PET-OMat-S (machine-learned potential) predicts that ilmenite-type MnNiO3 in R-3 (remark: not the ground state) has a volume of 9.9 Å³ per atom.
PET-OMAD-S (machine-learned potential) gives Hf₂TiN₃ in C2/m (uniaxially strained by -3% along [001]) a volume of 10.6 Å³ per atom.
DFT-PBE gives cubic gallium monophosphide a volume of 20.9 Å³ per atom. Experimentally, it has a volume of 20.24 Å³/atom (diffraction).
MACE-MPA-0 (machine-learned potential) gives fluorite-type nickel disilicide a volume of 13.5 Å³ per atom. In the lab, NiSi2 (Fm-3m) shows a volume of 13.17 Å³/atom (diffraction).
MACE-MPA-0 (machine-learned potential) gives MgZn₂O₃ in P3m1 a volume of 12.3 Å³ per atom.
MACE-MPA-0 (machine-learned potential) gives AgTl₄ in Im3̄m (at p = 2 GPa) a volume of 30.6 Å³ per atom.
DFT-PBEsol gives RbAgI₂ in P3̄m1 a volume of 35.4 Å³ per atom.
DFT (r2SCAN) gives AgGaC in F-43m a volume of 13.9 Å³ per atom.
GFN1-xTB (tight binding) predicts that gray tin (elemental tin) has a volume of 34.4 Å³ per atom. Experimentally, it has a volume of 34.19 Å³/atom (diffraction).
DFT (LDA) predicts that CCOC in I4/mmm has a volume of 14.8 Å³ per atom. Experimentally, it has a volume of 15.99 Å³/atom (diffraction).
DFT-PBE predicts that CaF2-type cobalt disilicide has a volume of 12.8 Å³ per atom. Measurements on CoSi2 (Fm-3m) find a volume of 12.87 Å³/atom (diffraction).
GFN1-xTB (tight binding) predicts that ordered AlP₀.₅As₀.₅ in R3m ((0001)-plane biaxial strain: -1%) has a volume of 21.1 Å³ per atom.